Calculated properties

At the PBEsol+D3 level, CF5NS2 (P-1) (at 1.5 GPa) shows a cell volume per atom of 12.3 Å3/atom. When CF5NS2 (P-1) at ambient pressure is measured, the volume is 15.72 Å³/atom (diffraction).
According to PBEsol, CaFeSb2 (P4/nmm) (at 3 GPa) has a cell volume per atom of 21.5 Å3/atom.